When galaxite (manganese aluminate) is calculated with revTPSS, the E_f is -2.62 eV/atom. When it is measured, the formation enthalpy is -501.4 kcal/mol (spinel, 298 K).

We ran DFT-LDA on monoclinic neodymium phosphate and found that its static dielectric constant κ is 10.7. Experiment gives NdPO4 (P21/c) a static permittivity of 10.3 (ceramic, microwave frequency).

When antifluorite Rb2O (Fm-3m) is calculated with DFT-LDA, the atomic volume is 23.2 Å³/atom. Experimentally, it has a volume of 25.52 Å³/atom (diffraction).

When Fe2TiO4 (iron orthotitanate) (Imma) is calculated with vdW-DF3-opt2, the lattice constant a is 5.808 Å, the unit-cell parameter b is 5.987 Å and the c-axis lattice parameter is 8.482 Å.